| Formula | Symmetry | Case | Method | Volume [Å³ per atom] | lab value |
|---|---|---|---|---|---|
| MgZn2O3 | P3m1 | under biaxial strain of +3% in the (0001) plane | optB88-vdW | 12.7 | - |
| chalcopyrite CdGeP2 | I-42d | -1.5% uniaxial strain along [001] | DFT-PBEsol | 22.0 | unstrained CdGeP2 (I-42d): volume 22.15 Å³/atom (diffraction) |